Experiment gives Mg2GeO4 (Fd-3m) a volume of 10.01 Å³/atom (diffraction). tetragonal Mg2GeO4 in I4/mmm was studied in rigid-ion Morse (force field), where its volume equals 10.4 Å³/atom.
Within PBEsol, orthorhombic CaV4O10 in Pmm2 (ferromagnetic order) is found to have a net moment of 0.13 μB/atom.